{"compound": "Pb2BaSb", "space_group": "No. 123", "method": "r2SCAN+rVV10", "total magnetic moment per atom [μ_B/atom]": 0.00}
{"compound": "Pb2GeS4", "space_group": "No. 14", "method": "HSE06", "calculated smallest valence-to-conduction band separation at the same k-point [eV]": 2.81, "calculated band gap with SOC [eV]": 2.36, "expt.": "band gap = 2.29 eV (α, monoclinic)"}
{"compound": "Pt4PaY", "space_group": "No. 123", "method": "r²SCAN", "total magnetic moment per atom [μ_B/atom]": 0.00}
{"compound": "BaSH2Se", "space_group": "No. 2", "method": "r2SCAN+rVV10", "formation enthalpy [eV atom⁻¹]": -1.05}
{"compound": "CrKTe2", "space_group": "No. 166", "method": "r²SCAN", "CBM effective mass [mₑ]": 0.41}
{"compound": "Zn17Tm2", "space_group": "No. 166", "system": "compare: elements", "method": "PBEsol", "remark": "4f levels left out", "V_0 (PBEsol) [Å3/atom]": 14.99, "energy of formation ΔE_f (GGA-PBEsol) [eV atom⁻¹]": -0.240, "expt.": "volume = 15.91 Å³/atom (diffraction)"}
{"compound": "PbCd2", "space_group": "No. 225", "method": "r²SCAN", "total magnetic moment per atom [μ_B/atom]": 0.00}
{"compound": "Tl2TeSe2", "space_group": "No. 44", "method": "r2SCAN+rVV10", "formation enthalpy [eV atom⁻¹]": -0.29}
{"compound": "HgCa2Ba2", "space_group": "No. 139", "method": "r²SCAN", "width of the photon-energy interval showing hyperbolic behaviour [eV]": 0.00, "chroma √(a*² + b*²)": 12, "CIELAB lightness": 80, "red–green coordinate a*": 12, "color coordinate b*": -3, "minimum ħω_p over polarizations [eV]": 2.37}
{"compound": "RuLaSi3", "space_group": "No. 107", "method": "PBEsol, Reuss's bound at 300 K", "PBEsol Reuss bulk modulus K_R at room temperature [GPa]": 121}
{"compound": "CuPN2", "space_group": "No. 122", "method": "r2SCAN+rVV10", "density ρ [g cm⁻³]": 5.36, "energy relative to competing phases [meV atom⁻¹]": -14, "E_coh [eV atom⁻¹]": 4.64}
{"compound": "Sr2SbTe2F3", "space_group": "P4/nmm", "method": "rev-vdW-DF2", "V/N [Å3/atom]": 24.0}
{"compound": "AuNa3N4", "space_group": "No. 123", "method": "r²SCAN", "V/N [Å3/atom]": 14.2}
{"compound": "TiZr2NaN4", "space_group": "No. 65", "method": "r²SCAN", "total magnetic moment per atom [μ_B/atom]": 0.00}
{"compound": "lutetium monotelluride (LuTe)", "space_group": "No. 187", "method": "r2SCAN+rVV10", "calculated electronic band gap [eV]": 0.00}
{"compound": "AuSiP", "space_group": "No. 186", "method": "HSE06", "calculated electronic band gap [eV]": 1.37}
{"compound": "LiRuGa2", "space_group": "Fm-3m", "method": "PBEsol", "V/N [Å3/atom]": 13.4, "expt.": "volume = 14.03 Å³/atom (diffraction)"}
{"compound": "Sr3Ag4Te", "space_group": "R-3m", "method": "r2SCAN+rVV10", "total magnetic moment per atom [μ_B/atom]": 0.00}
{"compound": "Be2NaRbF6", "space_group": "No. 1", "method": "HSE06", "calculated electronic band gap [eV]": 9.50}
{"compound": "DyLi3Sb2", "space_group": "No. 164", "method": "PBEsol, Reuss's bound at 300 K", "PBEsol Reuss bulk modulus K_R at room temperature [GPa]": 44}
{"compound": "zinc telluride (ZnTe)", "space_group": "No. 181", "method": "r2SCAN with spin-orbit coupling", "ΔE_valley (VBM, r2SCAN) [meV]": 0.000}
{"compound": "Cs2GeI4", "space_group": "No. 42", "method": "r2SCAN+rVV10", "total magnetic moment per atom [μ_B/atom]": 0.00}
{"compound": "AlAcO3", "space_group": "No. 221", "method": "HSE06", "calculated electronic band gap [eV]": 5.59}
{"compound": "Sn2SeS", "space_group": "No. 11", "method": "rev-vdW-DF2", "formation enthalpy [eV atom⁻¹]": -0.50}